- ZrTiSe₄ (I-4m2, tetragonal): DFT-PBE DOS within ~0.2 eV of E_F 0.242 states/eV per atom
- La₄Se₃ (R-3m, rhombohedral): DFT-PBEsol E_form -1.6 eV atom⁻¹
- VMoO₅ (I4mm, tetragonal): DFT-PBEsol atomic volume 16 Å³/atom; vs measured: VMoO5 (P4/n): volume = 13.30 Å³/atom (diffraction)
- PbCdSeTe (R3m, rhombohedral), pressurized to 6 GPa: PET-OMat-S (machine-learned potential) (remark: without LO-TO splitting) top zone-centre optical mode 157 cm-1